Computed values

the (101) tetragonal Th₂Al surface (I4/mcm) (13.5 Å thick) was studied in r2SCAN+SOC (remark: doubtful: it includes the strain energy of another functional's geometry), where its surface energy γ equals 1.3 J/m^2.
Within SCAN, alpha-B₆O (remark: doubtful: it includes the strain energy of another functional's geometry) is found to have a heat of formation of -0.8 eV/atom.
Within GGA-PBEsol, the (11-20) surface of Pb5S2Se2Te (R-3m) (4.3 Å film) is found to have a surface energy γ of 0.3 J/m^2.
Within PBEsol+D3(BJ), the (11-20) trigonal Al₂GaP₂As surface (P3m1) (7.8 Å thick) is found to have an ionization energy of 5.4 eV.
Within GGA-PBE, the (100) orthorhombic Mn₂FeSn surface (Ama2) (8.6 Å thick) is found to have a work function Φ of 4.4 eV.
A neutral oxygen-site vacancy (next to 6 Mg) in tetragonal Mg₆CdFeO₈ (P4/mmm) (32-atom supercell) was studied in GGA-PBE, where its average outward breathing displacement of the defect's nearest neighbours equals 0.035 Å and its largest atomic shift in the host crystal equals 0.039 Å.
Substitutional antimony on the tin site in zinc-blende Sn₀.₅Ge₀.₅ (1/16 substitution) was studied in optB88-vdW, where its electronic DOS in a window of about ±0.4 eV centered on the Fermi energy equals 0.135 states/eV per atom.
the (100) β-Ga₂O₃ surface (C2/m) (17.9 Å thick) was studied in PBE0@PBE, where its electron affinity χ equals 4.0 eV. When it is measured, the electron affinity is 4 eV (single crystal, (100) face, photoemission spectroscopy).
the (110) B1 CdTe surface (10.7 Å thick) was studied in GGA-PBE, where its electronic DOS in a window of about ±0.2 eV centered on the Fermi energy equals 0.360 states/eV per atom.
zinc-blende Si₀.₅Ge₀.₅ (F-43m) was studied in GGA-PBEsol, where its a-axis lattice constant equals 5.539 Å, its mass per unit volume equals 3.936 g/cm^3, its mean nearest-neighbour distance equals 2.398 Å and its average distance from Si to its 4 nearest neighbors equals 2.398 Å.
the (001) orthorhombic Mg₆SiSn₂ surface (Immm) (7.0 Å thick) was studied in GGA-PBEsol, where its mean nearest-neighbour distance equals 2.790 Å, its geometric slab thickness excluding atomic radii equals 5.179 Å and its smallest interatomic separation equals 2.733 Å.
The (010) surface of HfTiO4 (Pc) (10.0 Å film) was studied in GGA-PBE, where its ionization energy equals 7.2 eV.
Within HSE06@PBE, trigonal ordered ZnS₀.₅Se₀.₅ (P3m1) is found to have a computed E_g^dir of 2.391 eV.
Pb substituting for Al (next to 8 Al and 4 Mg) in MgAl3 (Cmmm) (1 in 24) was studied in PET-MAD-S 1.6 (machine-learned potential), where its substitutional energy equals 0.7 eV.
Within GGA-PBE, the (0001) hexagonal ordered Si₀.₅Sn₀.₅ surface (P6₃/mmc) (20.7 Å thick hydrogen-passivated film) is found to have an ionization energy of 4.5 eV.
Ge substituting for B in calcite-type GaBO3 (R-3c) (1 in 8) was studied in r²SCAN, where its substitutional energy equals 5.7 eV.